DFT results

Q: What does DFT-r2SCAN give for Cr<sub>2</sub>Rh<sub>3</sub> (I4/mmm, no. 139)?
A: The average volume per atom is 13 A^3/atom.

Task: estimate the SevenNet-0 (machine-learned potential) result for Hf<sub>4</sub>Cr<sub>3</sub>C<sub>2</sub>N<sub>5</sub> (R3m, no. 160).
Answer: average volume per atom 11 A^3/atom

Q: What does DFT-HSE06 give for Ag<sub>2</sub>MnCl<sub>4</sub> (I-4, no. 82)?
A: The average volume per atom is 29 A^3/atom.

Q: What does DFT-r2SCAN give for Cs<sub>2</sub>CuAuC<sub>4</sub> (P4/mmm, no. 123)?
A: The average volume per atom is 29 A^3/atom.

Q: What does SevenNet-l3i5+D3(BJ) (machine-learned potential) give for Hg<sub>3</sub>ZnS<sub>2</sub>Te<sub>2</sub> (P3m1, no. 156) (+2.4% biaxial strain parallel to (0001))?
A: The average volume per atom is 29 A^3/atom.

Task: estimate the MS0 result for Ru<sub>5</sub>Pt<sub>2</sub>Si<sub>2</sub>Ge<sub>2</sub> (P3m1, no. 156) (under an applied pressure of 15 GPa).
Answer: average volume per atom 14 A^3/atom

Task: estimate the SevenNet-l3i5+D3(BJ) (machine-learned potential) result for wurtzite cuprous hydride.
Answer: average volume per atom 8 A^3/atom
In the lab, it shows a volume of 8.36 Å³/atom (diffraction).

Task: estimate the PET-OMAD-S (machine-learned potential) result for Nb<sub>3</sub>ZnIn<sub>2</sub> (P4/mmm, no. 123) (under an applied pressure of 6 GPa).
Answer: average volume per atom 17 A^3/atom

Q: What does r2SCAN+D3(BJ) give for CaYPd<sub>2</sub>Sn<sub>2</sub> (P-3m1, no. 164)?
A: The average volume per atom is 22 A^3/atom.

Task: estimate the rVV10 result for C<sub>9</sub>H<sub>6</sub>CrO<sub>3</sub> (benchrotrene) (P2<sub>1</sub>/m, no. 11) (under an applied pressure of 1 GPa).
Answer: average volume per atom 10 A^3/atom
In the lab, C9H6CrO3 (P21/m) at ambient pressure shows a volume of 11.10 Å³/atom (100 K, diffraction).

Task: estimate the DFT-r2SCAN result for Li<sub>2</sub>RaGeSe<sub>4</sub> (I-42m, no. 121) (-1.6% [100] uniaxial strain).
Answer: average volume per atom 27 A^3/atom

Q: What does rMS-RPBEl give for cubic trihafnium tetranitride (I-43d, no. 220) (+3% biaxial strain parallel to (110))?
A: The average volume per atom is 11 A^3/atom.
Experiment gives unstrained Hf3N4 (I-43d) a volume of 10.75 Å³/atom (diffraction).

Q: What does DFT-r2SCAN give for Zr<sub>3</sub>Sc<sub>3</sub>Rh<sub>4</sub>In<sub>6</sub> (Amm2, no. 38) (under an applied pressure of 4 GPa)?
A: The average volume per atom is 19 A^3/atom.

Task: estimate the vdW-DF-cx result for KLaSn<sub>2</sub>O<sub>6</sub> (P4/mmm, no. 123) (+1.2% [100] uniaxial strain).
Answer: average volume per atom 14 A^3/atom

Task: estimate the DFT-PBEsol result for MnAgCu<sub>2</sub> (R-3m, no. 166) (under an applied pressure of 15 GPa).
Answer: average volume per atom 12 A^3/atom

Task: estimate the HISS result for MnFe<sub>3</sub>Ni<sub>12</sub> (P4/mmm, no. 123).
Answer: average volume per atom 11 A^3/atom

Q: What does DFT (LDA) give for HfIrNiSi<sub>2</sub> (Cccm, no. 66)?
A: The average volume per atom is 14 A^3/atom.

Task: estimate the DFT-PBEsol result for spinel cobalt(II) chromite (Fd-3m, no. 227) (remark: not the ground state).
Answer: average volume per atom 10 A^3/atom
In the lab, CoCr2O4 (Fd-3m) shows a volume of 10.34 Å³/atom (diffraction).

Q: What does DFT-r2SCAN give for In<sub>4</sub>Bi (P-3m1, no. 164)?
A: The average volume per atom is 28 A^3/atom.

Task: estimate the PET-OMat-S (machine-learned potential) result for MnFeCoNi<sub>9</sub> (P4mm, no. 99).
Answer: average volume per atom 11 A^3/atom

Q: What does rVV10 give for C<sub>18</sub>H<sub>12</sub>N<sub>2</sub>S<sub>2</sub> (P-1, no. 2) (under an applied pressure of 8 GPa)?
A: The average volume per atom is 8 A^3/atom.

Task: estimate the SCAN+rVV10 result for MnTe<sub>2</sub> (manganese ditelluride) (Fd-3m, no. 227).
Answer: average volume per atom 27 A^3/atom
As measured, MnTe2 (Pa-3) has a volume of 27.89 Å³/atom (diffraction).

Task: estimate the MACE-MPA-0 (machine-learned potential) result for La<sub>6</sub>Al<sub>2</sub>NO (Fm-3m, no. 225).
Answer: average volume per atom 26 A^3/atom

Task: estimate the DFT-PBEsol result for CrCo8 (I4/mmm) (remark: doubtful).
Answer: average volume per atom 10 A^3/atom